DFT results

InGaS2 (P3m1) by HISS -> calculated smallest direct gap 2.375 eV
Ag$_2$HfI$_6$ (R$\bar{3}$, No. 148) by TASK -> calculated smallest direct gap 2.310 eV
anticotunnite lithia, under uniaxial strain of +1% in the [010] direction by WC -> calculated smallest direct gap 5.614 eV
beta-bismuth tetratitanate, under uniaxial strain of +0.5% in the [010] direction by HSE12 -> calculated smallest direct gap 4.454 eV
Na$_2$MgBrClI$_2$ (Immm, No. 71) by RS-DDH -> calculated smallest direct gap 5.434 eV
AlGaSe$_5$ (I$\bar{4}$, No. 82), external pressure of 2 GPa by DFT-PBEsol -> calculated smallest direct gap 1.748 eV
SrSnF$_6$ (R$\bar{3}$, No. 148) by hybrid DFT (HSE06) -> calculated smallest direct gap 7.548 eV
SbNO (Cc, No. 9), (001) plane strained biaxially by -0.5% by DFT (r2SCAN) -> calculated smallest direct gap 2.171 eV
magnesium metastannate (Cmcm, No. 63) by hybrid DFT (HSE06) -> calculated smallest direct gap 3.832 eV
GaAlAsSb (P3m1, No. 156), external pressure of 2 GPa by TPSSh -> calculated smallest direct gap 1.028 eV
Ca$_2$MgN$_2$ (C2/m, No. 12), (001) plane strained biaxially by +0.5% by hybrid DFT (HSE06) -> calculated smallest direct gap 1.167 eV, energy relative to the unstrained cell 0.427 meV/atom, mean in-plane stress, positive in tension 0.775 GPa
Sn3TeSe5 (R3), +0.75% biaxial strain in the (0001) plane by DD-r2SCANH -> calculated smallest direct gap 1.178 eV
InGaS$_2$Se (Cmc2$_1$, No. 36) by HSE06+D3(BJ) -> calculated smallest direct gap 2.619 eV, hole mass (harmonic mean over directions) 0.698 m_e, shear modulus (Hill average) 24.33 GPa, Young's modulus (Hill average) 61.86 GPa, Poisson's ratio (Hill average) 0.271
Al4SiGe3P4 (Cm) by GLLB-SC -> calculated smallest direct gap 1.287 eV
Rb2PtBr6 (rubidium hexabromoplatinate(IV)) (No. 225), constrained to the Rb2PtCl6 lattice by DFT-PBEsol -> calculated smallest direct gap 0.726 eV
Cs2Pd2PtSe4 (Fmmm), -0.75% biaxial strain in the (010) plane by hybrid DFT (HSE06) -> calculated smallest direct gap 2.069 eV
Ba$_5$SSe$_4$ (Immm, No. 71) by DFT (LDA) -> calculated smallest direct gap 1.910 eV
RaZrO3 (Pm-3m) by OFR2 -> calculated smallest direct gap 3.410 eV
AgAuBr$_2$Cl$_2$ (P$\bar{1}$, No. 2), (001)-plane biaxial strain: -4.5%, cell clamped out of plane by HSE06+D3(BJ) -> calculated smallest direct gap 1.222 eV
LiK3S2 (P-4m2) by DD-RSH-CAM -> calculated smallest direct gap 4.659 eV
GeSe (I4/m) by hybrid DFT (HSE06) -> calculated smallest direct gap 1.727 eV; vs measured: GeSe (Pnma): smallest direct gap = 1.15 eV (single crystal, room-temperature absorption)
Ca$_4$SSe$_3$ (P4/mmm, No. 123), with the lattice vectors of Sr$_4$SSe$_3$ by hybrid DFT (HSE06) -> calculated smallest direct gap 3.421 eV
CdHgS2 (Pmc21) by DFT (r2SCAN) -> calculated smallest direct gap 0.696 eV
ZrSi2O6 (P-31m) by evGW0@PBEsol -> calculated smallest direct gap 6.532 eV